Task: estimate the HSE06 result for Sr2ErNbO6 (P21/c) (remark: 4f levels left out).
Answer: theoretical E_gap 4.90 eV

Q: What does PBEsol give for the (110) surface plane of Dy-Sc-Rh-Ag compound DyScRhAg (F-43m, cubic)?
A: The WF is 3.42 eV.

Task: estimate the r2SCAN result for the Cu-Be compound CuBe (P2_13, cubic).
Answer: crystal density 6.16 g/cm³, decomposition energy ΔE_d (compound minus competing phases) 82 meV/atom, cohesive energy E_c 3.88 eV atom⁻¹ and N(E_F) 0.30 per eV per atom

Q: What does r2SCAN give for HgBe4Te4Se (R3m)?
A: The enthalpy of formation is -0.43 eV atom⁻¹.

Task: estimate the a photodiode's simulation (drift-diffusion, with HSE06's gap and AMSET on r²SCAN's bands) result for Ruddlesden–Popper Ba3Zr2O7 (wavelength: 193, thickness: 2000, diameter: 80, bias: 5, gap: HSE06, bands: semilocal).
Answer: bandwidth (BW) as a photodiode 2.69 GHz, QE (λ = 193 nm) 100 %, bandwidth-efficiency product (BEP) 2.69 GHz and saturation current density J_sat 774.6 A/cm²

Q: What does r²SCAN+rVV10 give for the (001) surface plane of NbO2 (niobium(IV) oxide) (P2_1/c, monoclinic)?
A: The surface energy is 1.41 J m-2.

Task: estimate the r2SCAN result for the (110) surface of InSnSbO6 (P42nm).
Answer: ionization energy 7.42 eV

Task: estimate the Boltzmann equation in the hybrid HSE06 result for Ni(BrO3)2 (Pa-3) (temperature: 300) (remark: without scattering by spins).
Answer: average lattice thermal conductivity at room temperature (HSE06) 1.78 W m⁻¹ K⁻¹, HSE06 Boltzmann-transport lattice thermal conductivity κ_l along the poorest-conducting direction at room temperature 1.78 W m⁻¹ K⁻¹ and κ_ph anisotropy ratio (max/min, 300 K, HSE06-BTE) 1.00

Task: estimate the r²SCAN+rVV10 result for silver copper tantalum sulfide (AgCu2TaS4) (P-42m, tetragonal).
Answer: K_0 38 GPa

Task: estimate the r2SCAN result for KAsP2O7 (P-1, triclinic) (spin polarisation off).
Answer: volume per atom 15.7 A^3/atom

Task: estimate the r2SCAN result for gadolinium yttrium nitride (GdYN2) (R-3m, rhombohedral) (remark: the magnetic order is undecided).
Answer: maximum local moment m_max 6.92 Bohr magnetons, μ_0M 1.36 T and E(lowest non-FM order) − E(FM) 0.0 meV per magnetic atom

Task: estimate the linear response in r²SCAN result for ScNb4B6P2 (P-6m2, hexagonal) (spin-orbit: if heavy).
Answer: λ 0.28

Task: estimate the r²SCAN+U result for V2O3F (Pmma).
Answer: volume per atom 10.4 A^3/atom

Task: estimate the r2SCAN result for the (001) surface plane of platinum iridium selenide (Pt4IrSe4) (P2_1/c, monoclinic).
Answer: surface energy 0.54 J m-2

Task: estimate the r²SCAN+rVV10 result for iridium telluride (IrTe3) (P2_1/c, monoclinic).
Answer: crystal density 9.36 g/cm³, decomposition energy ΔE_d (compound minus competing phases) 16 meV/atom and cohesive energy E_c 4.05 eV atom⁻¹
Experiment gives IrTe3 (phase not stated) a density of 9.5 g/cm³ (298 K).

Task: estimate the r2SCAN result for the Li-Mg-Cu-Sn compound LiMgCuSn (F-43m, cubic).
Answer: crystal density 5.13 g/cm³, decomposition energy ΔE_d (compound minus competing phases) 140 meV/atom, cohesive energy E_c 2.75 eV atom⁻¹ and N(E_F) 0.13 per eV per atom

Q: What does HSE06 give for magnesium aluminium oxide spinel (Fd-3m, cubic)?
A: The theoretical direct band gap is 7.19 eV.

Task: estimate the r2SCAN result for aluminum niobium oxide (Al5Nb3O12) (P6_3/m, hexagonal).
Answer: volume per atom 9.9 A^3/atom

Q: What does r²SCANh, of the electrons alone, at long wavelengths give for ZnTiO3 (P21/c)?
A: The birefringence is 0.118 and the refractive index is 2.283.

Q: What does r2SCAN give for Ag3PbGe2Si2P6 (Fmm2, orthorhombic)?
A: The crystal density is 5.41 g/cm³, the decomposition energy ΔE_d (compound minus competing phases) is -21 meV/atom and the cohesive energy E_c is 3.60 eV atom⁻¹.

Task: estimate the r2SCAN result for the (210) surface of LiCa3O (Pm-3m).
Answer: WF 2.77 eV

Task: estimate the Boltzmann equation in PET-MAD, on a structure that the potential relaxed and DFT didn't result for Ge3SiO8 (Cmmm, orthorhombic) (temperature: 300).
Answer: proportion of lattice thermal conductivity due to interband phonon tunnelling at room temperature (Boltzmann transport, machine-learned interatomic potential) 1.31 %, 4-phonon scattering normalised by total scattering for heat-transporting modes at room temperature (phonon Boltzmann equation, MLFF) 2.3 %, cutoff MFP giving half of the total lattice thermal conductivity at room temperature by the BTE with a machine-learned force field 67.5 nm, κ_lat (a axis, 300 K, MLIP-BTE) 35.22 W m⁻¹ K⁻¹, MLIP-based phonon thermal conductivity in the b direction at room temperature from Boltzmann transport theory 33.04 W m⁻¹ K⁻¹ and lattice thermal conductivity along the c axis at room temperature (BTE, MLIP) 48.80 W m⁻¹ K⁻¹

Q: What does r²SCAN+rVV10 give for HgTaHS2 (P-6m2)?
A: The net magnetic moment μ is 0.00 Bohr magnetons per atom.

Q: What does r²SCAN+rVV10 give for GeP3 (germanium triphosphide) (R-3m, rhombohedral)?
A: The volume per atom is 17.8 A^3/atom.
As measured, GeP3 (R-3m) has a volume of 17.81 Å³/atom (diffraction).